Computed values

When orthorhombic PaI2Br2 [Pbam] is calculated with DFT-HSE06, the computed Eg^dir is 2.32 eV. We ran r²SCAN+U on orthorhombic Na4LiFeF8 [Cmmm] and found that its computed Eg^dir is 4.47 eV. We ran DFT-r2SCAN on orthorhombic potassium triniobate [Cmcm] and found that its computed Eg^dir is 3.24 eV. We ran DFT-r2SCAN on triclinic Na2MoF8 [P1] and found that its computed Eg^dir is 2.95 eV. When MgMnIn4Se8 [R3m] is calculated with DFT-HSE06, the computed Eg^dir is 0.34 eV. When Sr2MgS3 [Pnma] is calculated with DFT-HSE06, the computed Eg^dir is 3.55 eV and the computed band gap with SOC is 3.54 eV. When triclinic C14H16N4O3 [P-1] is calculated with r²SCAN+rVV10, the computed Eg^dir is 2.52 eV. We ran DFT-HSE06 on KNaCeBr6 [P42nm] and found that its computed Eg^dir is 2.32 eV and its computed band gap with SOC is 2.23 eV. We ran DFT-HSE06 on trigonal NaPbNpBr6 [P-31c] and found that its computed Eg^dir is 3.60 eV. We ran DFT-HSE06 on triclinic CaSn2O5 [P-1] and found that its computed Eg^dir is 3.66 eV, its computed band gap with SOC is 3.51 eV and its computed direct band gap with SOC is 3.66 eV. We ran DFT-HSE06 on monoclinic EuLu2F8 [C2/m] and found that its computed Eg^dir is 4.00 eV. When AgAlO2 [P63/mmc] is calculated with GW (G0W0 from r²SCAN), the computed Eg^dir is 4.09 eV, the quasi-particle pole strength at the valence band top is 0.76, the quasiparticle weight at the conduction band minimum is 0.79, the computed band gap with SOC is 2.93 eV and the computed direct band gap with SOC is 4.05 eV. Measurements on AgAlO2 (Pna21) find an optical gap of 2.8 eV (give or take 0.1, at an unstated temperature, by diffuse reflectance, on a powder). We ran DFT-HSE06 on trigonal MgZnPbAs2 [P3m1] and found that its computed Eg^dir is 0.49 eV and its computed band gap with SOC is 0.00 eV. We ran DFT-HSE06 on monoclinic Ba2Zn2AsPO [Cm] and found that its computed Eg^dir is 1.56 eV and its computed band gap with SOC is 1.53 eV. When orthorhombic SnGe3Te4 [Pmn21] is calculated with DFT-HSE06, the computed Eg^dir is 0.74 eV, the computed band gap with SOC is 0.63 eV and the computed direct band gap with SOC is 0.63 eV. When rhombohedral Np3CmO8 [R-3m] is calculated with DFT-HSE06, the computed Eg^dir is 1.69 eV. We ran DFT-HSE06 on monoclinic C6H8NO3P [P21] and found that its computed Eg^dir is 5.08 eV and its computed band gap with SOC is 5.08 eV. When triclinic KC4O3SF9 [P-1] is calculated with DFT-HSE06, the computed Eg^dir is 7.59 eV and the computed band gap with SOC is 7.59 eV. We ran DFT-HSE06 on monoclinic Na2(HF2)F2 [P2/m] and found that its computed Eg^dir is 4.20 eV. When AgZrO(AsO4) [C2/c] is calculated with DFT-HSE06, the computed Eg^dir is 3.85 eV and the computed band gap with SOC is 3.80 eV. When orthorhombic C5H9NO2 [P212121] is calculated with DFT-HSE06, the computed Eg^dir is 6.87 eV and the computed band gap with SOC is 6.81 eV. When Mg2MoO4(SeO3) [P21] is calculated with DFT-HSE06, the computed Eg^dir is 5.36 eV and the computed band gap with SOC is 5.33 eV. When LiAg2IrF8 [P2/m] is calculated with DFT-HSE06, the computed Eg^dir is 0.67 eV. When Ni(IO3)2·2H2O [Pbca] is calculated with DFT-HSE06, the computed Eg^dir is 3.82 eV and the computed band gap with SOC is 3.74 eV. When monoclinic C13H10BrNO [P21] is calculated with DFT-HSE06, the computed Eg^dir is 3.23 eV and the computed band gap with SOC is 3.06 eV. When rhombohedral Ba4Mn3HfO12 [R-3m] is calculated with DFT-HSE06, the computed Eg^dir is 3.92 eV and the computed band gap with SOC is 3.88 eV. We ran DFT-HSE06 on monoclinic K5CmMo4O16 [P2/m] and found that its computed Eg^dir is 5.07 eV and its computed band gap with SOC is 4.48 eV. We ran DFT-HSE06 on tetragonal Ag2HgSiSe4 [I-42m] and found that its computed Eg^dir is 0.99 eV, its computed band gap with SOC is 0.91 eV and its computed direct band gap with SOC is 0.91 eV. When monoclinic C10H8O8Zn [C2/c] is calculated with DFT-HSE06, the computed Eg^dir is 2.89 eV and the computed band gap with SOC is 2.86 eV. When orthorhombic BiIn2SbO8 [Cmmm] is calculated with DFT-HSE06, the computed Eg^dir is 1.33 eV, the computed band gap with SOC is 1.37 eV and the computed direct band gap with SOC is 1.37 eV. We ran DFT-HSE06 on La6MnGe2S14 [P3] and found that its computed Eg^dir is 2.61 eV. When orthorhombic Na2CaRuO4 [Imma] is calculated with DFT-HSE06, the computed Eg^dir is 2.51 eV.